First-principles data

α-Sr3P2O8 by r²SCAN -> average volume per atom 13 Å³ per atom; vs lab value: volume 12.76 Å³/atom (diffraction)
Cu3BaPSe5 [No. 1] by r²SCAN -> average volume per atom 24 Å³ per atom
TlGeSe3 [No. 144] by r²SCAN -> average volume per atom 30 Å³ per atom
AlGa2SbTe6 [No. 14] by r2SCAN+rVV10 -> average volume per atom 33 Å³ per atom
ZrNiZnO5 [No. 9] by r2SCAN+U -> average volume per atom 10 Å³ per atom
Al3HfSi [No. 63] by r²SCAN -> average volume per atom 18 Å³ per atom
K3NaAg4(NO3)4F4 [Pm] by r²SCAN -> average volume per atom 14 Å³ per atom
Ni2Ta4Cu10LiS16 [No. 115] by r2SCAN+rVV10 -> average volume per atom 19 Å³ per atom
CaTi2V2N5 [C2/m] by PBEsol -> average volume per atom 10 Å³ per atom
SnPbMn6 [No. 187] by r²SCAN -> average volume per atom 17 Å³ per atom
Rh2Mg3H12 [No. 147] by r²SCAN -> average volume per atom 8 Å³ per atom
MoSnO3 [No. 14] by r2SCAN+rVV10 -> average volume per atom 14 Å³ per atom